When La2MoO6 (P-1) is calculated with DFT-HSE06, the computed band gap Eg is 2.11 eV. In experiments on La2MoO6 (I-42m), the band gap is 3.65 eV (powder, absorption edge from reflection spectrum).